MACE-MPA-0 (machine-learned potential) gives the CeRuAsO(101) surface (No. 129) (10.8 Å slab) a surface energy of 1.15 J/m2.
r2SCAN predicts that the B19 MoRh(001) surface (No. 51) (19.1 Å slab) has a surface energy of 2.29 J/m2.
MS1 predicts that the point defect As_Cr in C15 NbCr2 (No. 227) (1 out of 16) has a substitution energy of -1.79 eV.
HSE06 predicts that the (11-20) surface of VW2CN2 (P-6m2) (7.1 Å film) has a density of states within about 0.2 eV of the Fermi level of 0.360 states/eV per atom.
r2SCAN predicts that the point defect P_O (site 2 of 2) in ScInO3 (No. 146) (1 out of 24) has a lattice constant a of 5.490 Å, a lattice constant c of 15.18 Å and a change in volume per atom of 2.644 %.
MS1 predicts that vacancy-ordered double perovskite Rb2ZrCl6 has a volume of 31.2 Å³/atom. Experiment gives it a volume of 29.29 Å³/atom (diffraction).
HSE06 gives Mg2MnSe3 (No. 44) (remark: not the ground state) a largest spin moment on one atom of 4.512 μB.
r2SCAN+D3(BJ) predicts that the point defect Sb_Se in BeSe (No. 129) (1 out of 16) has a net spin moment of the cell of 1 μB and a largest spin moment on one atom of 0.200 μB.